Computed values

rhombohedral Ni2Pt3Co2 in #160 by BEEF-vdW (remark: doubtful: it includes the strain energy of another functional's geometry) -> formation energy 0.05 eV/atom
orthorhombic GaPd6Zr in #65, ordered variant in Cmmm by r2SCAN -> formation energy -0.67 eV/atom
tetragonal Pt4Zr3Sb4 in #121 by HSE06 (remark: doubtful: it includes the strain energy of another functional's geometry) -> formation energy -1.12 eV/atom
orthorhombic Mg5TeSe4 in #71 by vdW-DF-cx -> formation energy -1.27 eV/atom
tetragonal AgZrHf in #123 by PET-MAD-S 1.6 (machine-learned potential) -> formation energy -0.10 eV/atom
monoclinic Zr4HfInN4 in #8 by BEEF-vdW (remark: doubtful: it includes the strain energy of another functional's geometry) -> formation energy -0.80 eV/atom
PrSeCl in P4/nmm by PBEsol -> formation energy -2.04 eV/atom
orthorhombic Hg4Sr2Ba in #71 by r2SCAN+SOC (remark: doubtful: it includes the strain energy of another functional's geometry) -> formation energy -0.64 eV/atom
monoclinic Ni4TaZrTe6 in #6 by OFR2 (remark: doubtful: it includes the strain energy of another functional's geometry) -> formation energy -0.47 eV/atom
orthorhombic Al3Ga4N2As5 in #44 by PBEsol -> formation energy -0.27 eV/atom
C5H12O4 in I-4 by SCAN (remark: doubtful: it includes the strain energy of another functional's geometry) -> formation energy -0.55 eV/atom [observed: formation enthalpy = -0.4543 eV/atom (combustion calorimetry)]
monoclinic C6H6N2OSe2 in #4 by r2SCAN+D3(BJ) -> formation energy 0.00 eV/atom